First-principles data

According to r2SCAN+rVV10, ZnGaSbTe (Cm) has a net magnetic moment of 0.00 μB per atom.

At the r2SCAN level, LiPd2Cu (No. 123) shows a density of 8.99 g/cm³, an energy above competing phases of -20 meV/atom, a cohesive energy of 3.72 eV/atom and a states at Fermi level of 0.28 per eV per atom.

According to PBE, silicon carbide (SiC) (No. 166) has a volume of 10.6 Å³ per atom. In experiments on SiC (51-layer polytype, R3m), the volume is 10.34 Å³/atom (diffraction).

According to r2SCAN+D4, NbSeI (No. 160) has a calculated least direct gap of 0.84 eV.

According to r2SCAN, LaTaRu4Ge3 (No. 107) has a bulk modulus of 167 GPa.

According to r2SCAN+U, MgVF6 (No. 2) has a volume of 12.5 Å³ per atom.

At the r2SCAN with spin-orbit coupling level, sulvanite-type copper tantalum telluride shows an overall share of the conduction edge's spins on one axis in r2SCAN of 33 % and a valley splitting of the valence edge in r2SCAN of 0.000 meV.

At the r2SCAN level, Cs2Pb2O3 (No. 199) shows a net magnetic moment of 0.00 μB per atom.

According to r2SCAN, Na3Fe2O3N (P21) has a largest atomic moment of 3.37 μB, a magnetisation of 0.00 T and a lead of parallel spins over the best other order of -530 meV per magnetic atom.

According to PBE, CsCoSn2S6 (No. 162) has a net magnetic moment of 0.00 μB per atom.

At the HSE06 level, Na2PbS2 (No. 60) shows a calculated band gap of 2.73 eV.

At the r2SCAN level, RbNi2O4 (No. 11) shows a density of 4.82 g/cm³, an energy above competing phases of -25 meV/atom and a cohesive energy of 4.32 eV/atom.

At the r2SCAN level, Si3B2C4S (No. 119) shows a volume of 9.8 Å³ per atom.

According to r2SCAN+U, CrVMoO6 (No. 102) has a largest atomic moment of 2.39 μB, a magnetisation of 0.63 T and a lead of parallel spins over the best other order of 17.4 meV per magnetic atom.

At the a study of an altermagnet's splitting in HSE06 (with r2SCAN+U's k-mesh correction) level, Mn2CrBrCl5 (No. 31) shows a mean altermagnetic splitting in HSE06 of 0.122 eV.

At the r2SCAN level, Y2Ni3Ge3Si2 (C2) shows a net magnetic moment of 0.00 μB per atom.

At the r2SCAN level, Na2LiNbO4 (No. 7) shows a volume of 14.0 Å³ per atom.

According to r2SCAN+rVV10, Cr2CClF (No. 156) has a largest atomic moment of 2.44 μB and a magnetisation of 0.00 T.

According to r2SCAN, O3-NaTiS2 (R-3m) has a volume of 18.4 Å³ per atom. Experiment gives NaTiS2 (R-3m) a volume of 17.87 Å³/atom (diffraction).

At the r2SCAN level, Ag2NiO4 (Imma) shows a density of 6.79 g/cm³, a cohesive energy of 3.53 eV/atom and a states at Fermi level of 0.236 per eV per atom.

At the r2SCAN+rVV10 level, Ba2Eu2P2O (No. 139) (remark: the magnetic order is undecided) shows a net magnetic moment of 1.99 μB per atom.

At the r2SCAN+rVV10 level, Tl2Ge(BO3)2 (No. 148) shows a formation energy of -1.95 eV per atom.

At the PBE level, Ta5In3 (No. 123) shows a net magnetic moment of 0.00 μB per atom.

At the r2SCAN level, Li3Ca3AsP2 (No. 189) shows a volume of 19.8 Å³ per atom.

At the HSE06 level, K2NaZn3P3 (No. 187) shows a calculated least direct gap of 1.56 eV, a density of 3.07 g/cm³ and an energy above competing phases of 13 meV/atom.

According to r2SCAN+rVV10, PdVO3(SO4) (No. 4) has a calculated band gap of 1.08 eV.

According to r2SCAN, beta-ZrNiH (No. 63) has a density of 7.31 g/cm³, an energy above competing phases of 82 meV/atom, a cohesive energy of 4.68 eV/atom and a states at Fermi level of 0.46 per eV per atom.

According to PBE, ZrTiN2Cl2 (Pmm2) has a net magnetic moment of 0.00 μB per atom.

According to r2SCAN, potassium metagallate (KGaO2) (No. 64) has a density of 3.60 g/cm³, an energy above competing phases of 49 meV/atom and a cohesive energy of 4.34 eV/atom. Experimentally, KGaO2 (Pbca) has a density of 3.78 g/cm³.

At the r2SCAN level, Ca2CoO4 (I4/mmm) (remark: the magnetic order is undecided) shows a net magnetic moment of 0.00 μB per atom.

According to r2SCAN, ScV2H7 (P4/nmm) has a largest atomic moment of 1.32 μB, a magnetisation of 0.00 T and a size of the spin polarisation at Fermi level of 0.0 %.

According to r2SCAN, Na5Fe6Ge2As4 (No. 8) has a net magnetic moment of 0.00 μB per atom.